DFT results

We ran r²SCAN on CePdSn [P-62m] and found that its maximum spin moment within an atomic sphere is 1.00 μ_B.

When Na3Mg2NpSe6 [C2/m] is calculated with r²SCAN, the maximum spin moment within an atomic sphere is 2.65 μ_B.

When Mn3O4(OH)2 [C2/m] is calculated with r2SCAN+U, the maximum spin moment within an atomic sphere is 3.30 μ_B.

When fergusonite GdNbO4 is calculated with r²SCAN, the maximum spin moment within an atomic sphere is 6.88 μ_B.

When Ti2Fe2Ru2GaAl [P-4m2] is calculated with r²SCAN, the maximum spin moment within an atomic sphere is 1.91 μ_B and the ΔE (lowest non-altermagnetic order minus lowest altermagnetic order) is -73 meV per magnetic atom.

When Ba6Cu11F34 [P-1] is calculated with r2SCAN+U, the maximum spin moment within an atomic sphere is 0.80 μ_B.

When NiV2O4(SeO3)2 [P-1] is calculated with r2SCAN+U, the maximum spin moment within an atomic sphere is 1.70 μ_B.

We ran r²SCAN on V2Se [C2/m] and found that its maximum spin moment within an atomic sphere is 1.61 μ_B.

When AgPdTi2F11 [C2/m] is calculated with r²SCAN, the maximum spin moment within an atomic sphere is 1.45 μ_B.

When monoclinic FePO4 [P21/c] is calculated with r2SCAN+U, the maximum spin moment within an atomic sphere is 3.90 μ_B and the ΔE (lowest non-altermagnetic order minus lowest altermagnetic order) is -12 meV per magnetic atom. In experiments on FePO4 (Pnma), the ordered moment is 4.15 μB (for Fe, at 2 K, by neutron diffraction, on a powder).

We ran r²SCAN on Ti3ZnGa2 [P4/mmm] and found that its maximum spin moment within an atomic sphere is 0.83 μ_B.

We ran r2SCAN+rVV10 on FeTaSe3 [Cmc2_1] and found that its maximum spin moment within an atomic sphere is 2.80 μ_B and its ΔE (lowest non-altermagnetic order minus lowest altermagnetic order) is -67 meV per magnetic atom.

We ran r²SCAN on BaMnFeAs2 [I-4m2] and found that its maximum spin moment within an atomic sphere is 3.65 μ_B.

When In2CrSbO8 [Cmmm] is calculated with r2SCAN+U, the maximum spin moment within an atomic sphere is 1.08 μ_B.

When cubic MnZrF6 is calculated with r2SCAN+U, the maximum spin moment within an atomic sphere is 4.28 μ_B.

When Fe2Al9Si4O24 [C2/m] is calculated with r2SCAN+U, the maximum spin moment within an atomic sphere is 3.54 μ_B.

We ran r2SCAN+U+rVV10 on AgMnH2Cl8 [C2/m] and found that its maximum spin moment within an atomic sphere is 3.13 μ_B.

We ran r²SCAN on BaCrOsO6 [P312] and found that its maximum spin moment within an atomic sphere is 2.04 μ_B.

When Fe(IO3)3 [P63] is calculated with r²SCAN, the maximum spin moment within an atomic sphere is 3.93 μ_B, the average spin splitting in the highest 1 eV of occupied states is 0.021 eV, the mean spin splitting ⟨ΔEs⟩ of the empty bands (lowest 1 eV) is 0.006 eV and the ΔE (lowest non-altermagnetic order minus lowest altermagnetic order) is 2.8 meV per magnetic atom. As measured, Fe(IO3)3 (P63) has an ordered moment of 4.08 μB (for Fe, 1.6 K, neutron powder diffraction).

We ran r²SCAN on Zr2Fe2Rh2GaAl [P-4m2] and found that its maximum spin moment within an atomic sphere is 2.50 μ_B, its average spin splitting in the highest 1 eV of occupied states is 0.105 eV, its mean spin splitting ⟨ΔEs⟩ of the empty bands (lowest 1 eV) is 0.11 eV, its max. current spin polarization P_max is 28 % and its ΔE (lowest non-altermagnetic order minus lowest altermagnetic order) is 54 meV per magnetic atom.

When PuOF [P4/nmm] is calculated with r2SCAN+U, the maximum spin moment within an atomic sphere is 4.41 μ_B.

When Cu3InO6 [Cmmm] is calculated with r²SCAN, the maximum spin moment within an atomic sphere is 0.92 μ_B and the ΔE (lowest non-altermagnetic order minus lowest altermagnetic order) is -14 meV per magnetic atom.

We ran r²SCAN on U4CoGa12 [Im-3m] and found that its maximum spin moment within an atomic sphere is 2.28 μ_B.

When Mn3CoP2 [Pmc2_1] is calculated with r²SCAN, the maximum spin moment within an atomic sphere is 3.48 μ_B and the ΔE (lowest non-altermagnetic order minus lowest altermagnetic order) is -44 meV per magnetic atom.

When CaY5Al3 [P6_3/mcm] is calculated with r²SCAN, the maximum spin moment within an atomic sphere is 0.25 μ_B.

When ScIn2VO6 [R3] is calculated with r2SCAN+U, the maximum spin moment within an atomic sphere is 1.55 μ_B.

When MnP3O9 [P-1] is calculated with r2SCAN+U, the maximum spin moment within an atomic sphere is 3.30 μ_B.

When Pt2VGa [P4/mmm] is calculated with r²SCAN, the maximum spin moment within an atomic sphere is 1.79 μ_B.

We ran r²SCAN on La2CoCuGa [P2_1/m] and found that its maximum spin moment within an atomic sphere is 1.53 μ_B.

We ran r²SCAN on NbVC2 [R-3m] and found that its maximum spin moment within an atomic sphere is 0.32 μ_B.

We ran r2SCAN+U on NaLiFe2Si4O12 [C2] and found that its maximum spin moment within an atomic sphere is 4.01 μ_B.

When Co4ZnGe2 [R-3m] is calculated with r²SCAN, the maximum spin moment within an atomic sphere is 0.63 μ_B.